Simulation summary

Compound  Space group  Method  Remark  net magnetic moment μ [Bohr magnetons per atom]  experimental value
D022 VPt$_{3}$  I4/mmm, #139  revPBE  in its own antiferromagnetic order  0.00  saturation moment per atom 0.025 μB (4.2 K, high-field magnetization to 150 kOe)